Simulation summary

A sheet of HfSn2S6 was studied in PBE, where its EA equals 5.6 eV.

Within PW91, a sheet of 2H-WS2 (P63/mmc) (2 layers) is found to have an EA of 4.0 eV. As measured, WS2 (R3m) has an electron affinity of 3.62 eV (film, 1 layer, inverse photoemission with UPS).

Within revPBE, the (001) surface of FeSe2 (Pa-3) (11.4 Å film) (remark: doubtful) is found to have an EA of 4.4 eV.

Within rev-vdW-DF2, a two-dimensional (2D) nanosheet of orthorhombic Sn$_{2}$SbS$_{2}$I$_{3}$ (#36) (number of layers: 2) is found to have an EA of 4.6 eV.